DFT results

Calculations on HfZrBr4Cl4 (P2) with PBE+D3(BJ) yield a formation energy per atom of -1.79 eV per atom. With revPBE, we obtain for a (11-20)-oriented ferroelectric lithium metatantalate surface (R3c) (10.4 Å film) a calculated direct band gap of 3.466 eV. In the lab, bulk LiTaO3 (R3c) shows a smallest direct gap of 4.9 eV (298 K). Calculations on Ag3In (Cmmm) (under +0.5% of biaxial strain in the (110) plane) with r2SCAN yield a DOS within ~0.4 eV of EF of 0.280 states/eV per atom. With PBEsol+D3(BJ), we obtain for a (100)-oriented InGaAlN3 surface (P21) (9.8 Å film) (remark: doubtful: it includes the strain energy of another functional's geometry) an E_surf of 2.35 J/m². Calculations on a neutral Mo-on-Se antisite defect in a sheet of MoSSe (36-atom cell) with HSE06 (remark: doubtful) yield an ionisation energy of 6.08 eV. Calculations on Sc2Se2Te (I-4m2) with PBE (remark: doubtful: it includes the strain energy of another functional's geometry) yield a formation energy per atom of -1.37 eV per atom. With PBE, we obtain for a neutral Ga vacancy (site 2 of 4) in Ga2AlAs2Sb (P1) (24-atom cell, from the pure elements) (remark: doubtful) an energy of formation of 2.28 eV. Calculations on the (110) surface of TiSnS4 (Imma) (7.6 Å film) with LDA (remark: doubtful: it includes the strain energy of another functional's geometry) yield an E_surf of 0.46 J/m². Calculations on Ga5BiAl2O12 (R3) with PBE yield a volume of 10.5 Å^3/atom. Calculations on Ga4Al3Sb7 (Cm) with r2SCAN+D3(BJ)-ATM yield a calculated maximum gap around the Fermi energy of 0.739 eV and a calculated energy separation between the highest filled and lowest empty states of 0.739 eV. With MACE-MPA-0 (machine-learned potential), we obtain for a (11-20)-oriented LaNiSnH2 surface (P63/mmc) (8.9 Å film) an E_surf of 1.04 J/m². Calculations on a neutral interstitial C atom in tantalum disilicide (P3112) (27-atom cell) with PBEsol yield a DOS within ~0.4 eV of EF of 0.290 states/eV per atom. With HSE06@PBE, we obtain for a (110)-oriented zinc-blende boron monoarsenide surface (15.2 Å film) a calculated energy band gap of 1.05 eV. As measured, BAs (cubic, F-43m) has a band gap of 2.1 eV (single crystal, (110) face, approximate, interior of cleaved surface, p-type, possible tip-induced band bending, scanning tunnelling spectroscopy). With LDA, we obtain for I substituting for Se (site 1 of 2) in Cd3Hg3Se2Te4 (P1) (1 in 4) (remark: doubtful: it includes the strain energy of another functional's geometry) a substitution energy of 0.28 eV. With PBEsol, we obtain for a neutral interstitial O atom in Rb2MoAgCl6 (Fm-3m) (30-atom cell) a largest host-atom relaxation distance of 0.207 Å. With LDA, we obtain for a (0001)-oriented magnesium metal surface (R-3m) (13.1 Å film) a WF of 3.39 eV. In experiments on Mg (hcp, P63/mmc), the work function is 3.84 eV ((0001) face). With r2SCAN+rVV10, we obtain for vanadium substituting for Cr in A15 Cr3Ge (16.7% V) a DOS within ~0.4 eV of EF of 0.645 states/eV per atom. Calculations on a (11-20)-oriented In5Sb4Bi surface (R3m) (7.0 Å film) with PBEsol yield an electron affinity (EA) of 4.42 eV. With PBE, we obtain for wurtzite cadmium(II) sulfide (P63mc) an a-axis lattice constant of 4.194 Å and a lattice constant c of 6.825 Å. When CdS (P63mc) is measured, a = 4.139, c = 6.719 Å (X-ray diffraction). With PBE+D3, we obtain for a (11-20)-oriented In3P2As surface (P3m1) (6.3 Å film) a calculated energy band gap of 0.50 eV. Calculations on As substituting for Si (site 2 of 9) in ordered Ge0.5Si4.5C (P3m1) (11.1% As) with PBEsol yield a DOS within ~0.4 eV of EF of 0.217 states/eV per atom. With PBE+D3(BJ), we obtain for a two-dimensional (2D) nanosheet of α-stannous oxide (1 layer) a formation energy per atom of -1.22 eV per atom. Calculations on a (11-20)-oriented Ga3SbAs2 surface (P3m1) (6.3 Å film) with HSEsol yield a calculated energy band gap of 0.76 eV. Calculations on Sn substituting for In in In2AlGaAs3Sb (Pmm2) (1 in 8) with PET-OMAD-S (machine-learned potential) yield a substitution energy of 0.36 eV. Calculations on the (10-10) surface of Sn3STe2 (P-3m1) (7.5 Å film) with PBEsol yield an E_surf of 0.36 J/m². With r2SCAN, we obtain for a neutral P vacancy (site 1 of 2) in Al3P2As (P3m1) (24-atom cell) (remark: doubtful: the moment doesn't fit the electron count, so bands are partly filled on this k-mesh) a total spin magnetic moment of the cell of 0.778 μ_B and a highest spin moment of any atom of 0.055 μ_B. Calculations on a (001)-oriented ordered Hf0.5Zr0.5O2 surface (P21) (15.6 Å film) with PBE (remark: doubtful: it includes the strain energy of another functional's geometry) yield an E_surf of 2.16 J/m². Calculations on a (010)-oriented In3PSb2 surface (Imm2) (13.4 Å film) with PBEsol yield an electron affinity (EA) of 4.24 eV. With PBEsol, we obtain for ω-titanium an a-axis lattice constant of 4.506 Å, a lattice constant c of 2.796 Å, a calculated density of 4.850 g/cm³, a ⟨dNN⟩ of 2.666 Å and a minimum atomic pair distance r_min of 2.602 Å. Measurements on Ti (P6/mmm) find a = 4.63, c = 2.81 Å (ω). Measurements on Ti (hex, P63/mmc) find a density of 4.51 g/cm³. With LDA, we obtain for a (100)-oriented ordered AlP0.2As0.8 surface (I-4m2) (8.0 Å film) an electron affinity (EA) of 4.37 eV. Calculations on the (110) surface of Cs2SnBr2I4 (Imm2) (6.9 Å film) with HSE06@PBE yield an ionisation energy of 6.46 eV. With revPBE, we obtain for a neutral O self-interstitial in SiGe3N4O2 (P1) (30-atom cell) a calculated maximum gap around the Fermi energy of 3.195 eV and a calculated energy separation between the highest filled and lowest empty states of 3.195 eV.